Formula  Symmetry  Method  Result  measured
Fe2NI  Pna2_1  r2SCAN+rVV10  maximum local magnetic moment 2.90 μB; magnetization 0.00 T; energetic preference for ferromagnetism over the lowest-lying alternative ordering -283 meV per magnetic atom  -
manganese selenide  P-3m1  r²SCAN  maximum local magnetic moment 4.21 μB; magnetization 0.00 T; energetic preference for ferromagnetism over the lowest-lying alternative ordering -145 meV per magnetic atom  -
Th3Mn2Co3Al  Amm2  r²SCAN  maximum local magnetic moment 3.56 μB; magnetization 0.59 T; magnitude of the spin polarization at the Fermi level 0.0 %; energetic preference for ferromagnetism over the lowest-lying alternative ordering 8 meV per magnetic atom  -
BaFe2O2S2  C2/m  r²SCAN  maximum local magnetic moment 3.25 μB; magnetization 0.00 T; energetic preference for ferromagnetism over the lowest-lying alternative ordering -494 meV per magnetic atom  -
AgMnCl3  R-3  r2SCAN+U+rVV10  maximum local magnetic moment 4.48 μB; magnetization 0.00 T; energetic preference for ferromagnetism over the lowest-lying alternative ordering -30 meV per magnetic atom  -
NbMnBe  Cmcm  r²SCAN  maximum local magnetic moment 2.68 μB; magnetization 0.00 T; magnitude of the spin polarization at the Fermi level 0.0 %; energetic preference for ferromagnetism over the lowest-lying alternative ordering -225 meV per magnetic atom  -
CeIrAl4Si2  P4/mmm  r²SCAN  maximum local magnetic moment 0.94 μB; magnetization 0.00 T; magnitude of the spin polarization at the Fermi level 0.0 %; energetic preference for ferromagnetism over the lowest-lying alternative ordering -1 meV per magnetic atom  ordered moment = 1.41 μB (for Ce, at 3.2 K, by neutron diffraction, on a powder)
CuMg2NiO4  P2/m  r2SCAN+U  maximum local magnetic moment 1.69 μB; magnetization 0.00 T; energetic preference for ferromagnetism over the lowest-lying alternative ordering -3 meV per magnetic atom  -
K2MgCoF6  Fm-3m  r²SCAN  maximum local magnetic moment 2.62 μB; magnetization 0.00 T  -
FeNi4Al3  Im-3m  r²SCAN  maximum local magnetic moment 3.04 μB; magnetization 0.00 T; magnitude of the spin polarization at the Fermi level 0.0 %; energetic preference for ferromagnetism over the lowest-lying alternative ordering -116 meV per magnetic atom  -
BeCoF5  C2/c  r2SCAN+U  maximum local magnetic moment 3.17 μB; magnetization 0.00 T; energetic preference for ferromagnetism over the lowest-lying alternative ordering -45.4 meV per magnetic atom  -
Ni5U2O12  R-3  r2SCAN+rVV10  maximum local magnetic moment 1.52 μB; magnetization 0.45 T; magnitude of the spin polarization at the Fermi level 100 %; energetic preference for ferromagnetism over the lowest-lying alternative ordering 6 meV per magnetic atom  -